compound, space group, observed, method, remark, calculated energy gap [eV]
trigonal Ho₂CF₂, "P3̄m1, trigonal", -, DFT-HSE06, 4f levels left out, 1.92
NiZnAl4, I4/mcm, -, DFT-r2SCAN, -, 0.00
orthorhombic GeO₂, "Fdd2, orthorhombic", "GeO2 (rutile, P42/mnm): band gap 4.6 eV (single crystal, spectroscopic ellipsometry)", DFT-HSE06, -, 5.35
tetragonal ordered Mg₀.₄Cd₀.₆Se, "I4̄m2, tetragonal", -, G0W0 with spin-orbit coupling, -, 2.58
monoclinic TiBa₂OF₆, "C2/m, monoclinic", -, r2SCAN+U+rVV10, -, 4.74
monoclinic YPO₄, "P2₁/c, monoclinic", "YPO4 (I41/amd): optical gap 8.55 eV (powder, 7 K, exciton peak in VUV luminescence excitation spectrum)", DD-r2SCANH with spin-orbit coupling, -, 9.38
orthorhombic W₂Ti₃O₁₂, "Pbcn, orthorhombic", -, DFT-r2SCAN, -, 2.74
perovskite LuLaO₃, -, "optical gap 5.6 eV (at an unstated temperature, on a single crystal)", DFT-r2SCAN, -, 4.65
monoclinic Nb₂Ta₂Ti, "C2/m, monoclinic", -, DFT-r2SCAN, -, 0.00
CuAl5S8, P-42m, -, DD-RSH-CAM with spin-orbit coupling, -, 3.57
orthorhombic TaGaBr₈, "Cmcm, orthorhombic", -, DFT-HSE06, -, 3.08
tetragonal BeCu₂GeS₄, "I4̄, tetragonal", -, DFT-HSE06, -, 2.20